DFT results

| Crystal | Space group | Case | measured | Functional | Remark | Result |
|---|---|---|---|---|---|---|
| NbVLiNaS6 | R3, rhombohedral | - | - | GGA-PBEsol | - | theoretical band gap 0.67 eV |
| IrRuGeSi | P4mm, tetragonal | -0.5% (001) biaxial strain | - | SevenNet-l3i5 (machine-learned potential) | - | lowest optical phonon at the zone centre (negative if imaginary) -41.99 cm⁻¹ |
| AgAu4 | C2/m, monoclinic | - | - | EAM (force field) | without LO-TO splitting | highest zone-center phonon frequency 145 cm-1 |
| Ru4CoNiAl6 | Cmmm | +1% biaxial strain in the (001) plane | - | GGA-PBEsol | - | net magnetic moment 0.03 μB/atom |
| ordered Ga0.25Sc0.75N | P-6m2, hexagonal | - | - | GGA-PBE | - | density 4.138 g/cm³; mean distance to the nearest neighbour 2.117 Å; lattice constant a 3.667 Å; lattice constant c 8.981 Å; mean distance from the Sc site to its 4 nearest neighbours 2.143 Å |
| NaO3Br | P2_13, cubic | - | volume = 15.09 Å³/atom (diffraction) | SevenNet-l3i5 (machine-learned potential) | - | volume 15.9 Å³/atom |
| GST124 | - | two-dimensional structure | - | rev-vdW-DF2 | - | theoretical smallest direct gap 0.588 eV |
| SiP2O7 | P63/m | +2% biaxial strain in the (0001) plane | - | GGA-PBEsol | - | mean electron effective mass 0.54 m_e |
| Nb3TiC2N2 | R3m, rhombohedral | +1.5% uniaxial strain parallel to [11-20] | - | GGA-PBEsol | - | volume 10.6 Å³/atom |
| ZrGeSi2O8 | I-4, tetragonal | - | - | GGA-PBE | doubtful: it includes the strain energy of another functional's geometry | formation energy -2.40 eV/atom |
| NbW2VS8 | P3m1, trigonal | +1.5% (0001) biaxial strain | - | vdW-DF2 | - | theoretical band gap 0.00 eV |
| FeMnTi2 | P4/mmm, tetragonal | - | - | MACE-MPA-0 (machine-learned potential) | - | shear modulus (Hill average) 83.45 GPa; Young's modulus (Hill average) 216.4 GPa; elastic constant C11 333.9 GPa; elastic constant C12 96.09 GPa; elastic constant C13 97.52 GPa; elastic constant C33 348.4 GPa |